Nb2NiSb in No. 11 by SG4 → density of states N(E) averaged over approximately E_F ± 0.2 eV 0.764 states/eV per atom
CsMgP in P4/nmm by HSE06 → calculated energy band gap 2.13 eV
CrMn2I6 in No. 12, biaxially strained by +1% in the (001) plane by HSE03 → calculated energy band gap 1.72 eV
CsKMnCl4Br2 in No. 119 by r2SCAN → ΔH_f -1.65 eV atom⁻¹
ordered GaTe0.25Se0.75 in No. 160 by rev-vdW-DF2 → harmonic mean of the directional hole effective masses 0.172 mₑ, total-energy difference E − E(ordered Pm) -3.929 meV per atom
TaFe4Hg in F-43m, on the lattice of TaFe4Zn by PBEsol+DMFT → largest lasting magnetic moment of any d shell in the paramagnetic regime 1.047 μB, largest instantaneous d-electron local moment 2.006 μB, quasiparticle mass renormalisation 2.516
V4CuTe8 in F-43m by LDA → density of states N(E) averaged over approximately E_F ± 0.4 eV 0.699 states/eV per atom, spin polarization near E_F 30.37 %, maximum local spin moment 1.385 μB
beta-quartz SiO2, +1.6% strain along the [0001] axis, no transverse cell relaxation by PBEsol (remark: doubtful) → harmonic mean of the directional hole effective masses 2.592 mₑ
CsBaHgBi in No. 216 by r2SCAN → calculated minimum direct band gap 1.212 eV
ordered In0.25Ga0.75As0.75Sb0.25 in No. 156 by PET-OMAD-S (machine-learned potential) → ΔH_f -0.20 eV atom⁻¹
Zn2CrAl3O8 in No. 166 by PBEsol → electron effective mass 1.04 mₑ
Ba2Sc2O5 in No. 123 by HSE06 → lattice constant a 4.139 Å, c 8.232 Å, D_calc 5.234 g/cc, average nearest-neighbor distance 2.219 Å, minimum first-shell coordination distance d_min of O 1.968 Å, maximum first-shell bond length around oxygen 2.097 Å
Hf8NiAu3 in No. 123, in the Hf8NiCu3 lattice by LDA → density of states N(E) averaged over approximately E_F ± 0.4 eV 0.510 states/eV per atom
ordered Ta0.5Nb0.5Mo in No. 47, biaxially strained by -2% in the (010) plane by r2SCAN → calculated energy band gap 0.00 eV
Pb3HgS4 in No. 215 by PET-OMAD-S (machine-learned potential) → lowest zone-centre optic mode frequency (negative when imaginary) -37.22 cm^-1
PuCo2Si2 in No. 69, +0.75% uniaxial deformation along [100] by MACE-MPA-0 (machine-learned potential) → cell volume per atom 15.1 Å³ per atom
KSbCl4 in No. 12 by HSE06+D3(BJ) → ΔH_f -1.33 eV atom⁻¹
Co3Ru2 in No. 123 by MACE-MPA-0 (machine-learned potential) → elastic stiffness c44 168.6 GPa, Poisson's ratio (Voigt–Reuss–Hill average) 0.269, speed of sound (longitudinal, polycrystalline) 6.373 km s⁻¹, polycrystalline shear wave velocity 3.584 km s⁻¹, θ_D from elastic constants 516.4 K
Mg5SnS4Te2 in No. 156 by r2SCAN → electron effective mass 1.03 mₑ
YHf2N3 in I4/mmm by OFR2 → density of states N(E) averaged over approximately E_F ± 0.2 eV 0.234 states/eV per atom
Li2MgSiS2Te2 in No. 5 by WC → harmonic mean of the directional hole effective masses 1.442 mₑ
ordered Sb2SSe0.5Te1.5 in No. 44 by BEEF-vdW → cell volume per atom 30.5 Å³ per atom
Fe3RhPt2 in No. 156 by r2SCAN → cell volume per atom 13.8 Å³ per atom
C24H28N2O4 in No. 15 by rVV10 → cell volume per atom 9.0 Å³ per atom; vs experiment: volume = 9.47 Å³/atom (173 K, diffraction)